DFT results

HSE06@PBE gives AlInO3 (R3c, No. 161) ((10-10)-plane biaxial strain: -0.5%) a calculated minimum direct energy gap of 3.823 eV. GW (G0W0@PBE) gives berndtite (tin disulfide) (P-3m1, No. 164) (+0.5% strain applied along the [1-100] axis) a calculated minimum direct energy gap of 2.532 eV. As measured, unstrained SnS2 (P-3m1) has a smallest direct gap of 2.88 eV (optical measurement). DFT-PBEsol predicts that ScCu2InO4 (C2/m) (-2.25% biaxial strain in the (001) plane) has a volume of 12.9 A^3/atom. GFN1-xTB (tight binding) gives ordered W0.25Mo0.75S2 (P-6m2, No. 187) (remark: doubtful: it relaxed to a cell whose proportions differ from the given one's by over 8%) a C13 of 12.27 GPa, a C33 of 82.61 GPa, a C44 of 7.83 GPa and a Poisson's ratio (Hill) of 0.291. revPBE+D3(BJ) predicts that hcp Cd (P63/mmc) has a lowest ω_opt(Γ) (< 0 if imaginary) of 37.31 cm-1. rev-vdW-DF2 gives GeGa2Te4 (R-3m) (+2.4% biaxial strain in the (0001) plane) a DOS near EF (about ±0.2 eV) of 0.460 states/eV per atom and a half-trace of the in-plane stress tensor (compression negative) of 1.215 GPa. HSE06@PBE predicts that an ultrathin sheet of Bi2GeTe4 (+0.5% in-plane uniaxial strain perpendicular to the shortest lattice vector) has a calculated minimum direct energy gap of 0.979 eV. DFT-r2SCAN predicts that ZrHfO4 (P21212) has a formation energy of -3.83 eV/atom. PBE+SOC predicts that BaO3Re (Pm-3m, No. 221) ((111)-plane biaxial strain: +1.5%) has a DOS near EF (about ±0.2 eV) of 0.607 states/eV per atom. DFT-PBE gives Cd3PbSe2Te2 (Pm, No. 6) ((010)-plane biaxial strain: -2.4%) an energy difference ΔE with respect to the unstrained lattice of 5.643 meV/atom and a half-trace of the in-plane stress tensor (compression negative) of -0.976 GPa. PBE+U gives ClGdMoO4 (C2/m, No. 12) a volume of 18.3 A^3/atom. DFT-r2SCAN predicts that CdMg2O8Zn5 (Cm, No. 8) ((001)-plane biaxial strain: +1%) has a calculated minimum direct energy gap of 1.331 eV. SCAN predicts that AlIr (R-3m, No. 166) (cell parameters taken from AlCu) has a DOS near EF (about ±0.2 eV) of 0.430 states/eV per atom and a mean carrier speed at the Fermi energy of 8.172 10⁵ m/s. DFT-PBEsol gives HfO4W (P4/mmm, No. 123) a volumetric mass density of 11.62 g/cc, an avg. NN distance rNN of 2.130 Å, a length of lattice vector a of 3.538 Å, a c of 4.864 Å and an average of the 4 shortest interatomic distances from the W site of 2.122 Å. DFT-PBE gives F4InNa (R-3m, No. 166) an average electron effective mass of 0.56 m0. MACE-MPA-0 (machine-learned potential) gives O6PbSnTi2 (P4/mmm, No. 123) an incompressibility of 181 GPa. DFT-PBEsol predicts that I2K2Na2O (I4/mmm, No. 139) ((001)-plane biaxial strain: +3.6%) has a strain perpendicular to the (001) plane of -1.829 %. PET-OMAD-S (machine-learned potential) gives HfN8Si4Zr (Pm, No. 6) a volume of 12.2 A^3/atom. DFT-r2SCAN gives C15 Au2Na a calculated bandgap energy of 0.00 eV. DFT (LDA) predicts that ordered Hf0.25Zr0.75O2 (Pm, No. 6) ((001)-plane biaxial strain: +1.2%) has an orientationally averaged effective hole mass (harmonic average) of 2.634 m0. DFT-r2SCAN predicts that AlInN3Y (P3m1, No. 156) has a volume of 11.9 A^3/atom. DFT-PBEsol gives FeGeSi (Cmmm) a maximum distance from Fe to its first-shell neighbors of 2.520 Å. GFN1-xTB (tight binding) predicts that ordered Hf0.25Ti0.75O2 (C2/m, No. 12) (-3% strain applied along the [010] axis) (remark: doubtful) has an average electron effective mass of 1.38 m0. WC predicts that Ti2TaVO8 (Pmm2) has a DOS near EF (about ±0.4 eV) of 0.297 states/eV per atom, a spin polarization P close to the Fermi level of 51.56 % and a maximum atom-resolved spin moment of 1.278 Bohr magnetons. PET-MAD-S 1.6 (machine-learned potential) predicts that an ultrathin sheet of BiGe2S5Sb has a formation energy of -0.26 eV/atom. DFT-PBEsol gives LaIrGe (I41md) a volume of 22.1 A^3/atom. HSE06@PBE predicts that ordered Cd0.875Zn0.125Te (P3m1, No. 156) has a calculated bandgap energy of 1.46 eV. TPSS predicts that TaGe (F-43m) has a DOS near EF (about ±0.2 eV) of 0.789 states/eV per atom and a mean carrier speed at the Fermi energy of 3.955 10⁵ m/s. DFT-PBE predicts that GaAl4Sb5 (Cm) (+2.4% biaxial strain in the (100) plane, other dimensions held) has an average electron effective mass of 0.04 m0. DFT-PBEsol predicts that ScTaO4 (scandium tantalate) (I-4m2, No. 119) has a volume of 13.1 A^3/atom. DFT-PBEsol predicts that SiGe (R-3m) (+1.5% uniaxial strain along [0001]) has a calculated minimum direct energy gap of 1.006 eV. DFT-r2SCAN gives MoRu9 (P-6m2) (-1.5% biaxial strain in the (0001) plane) a strain perpendicular to the (0001) plane of 0.873 %.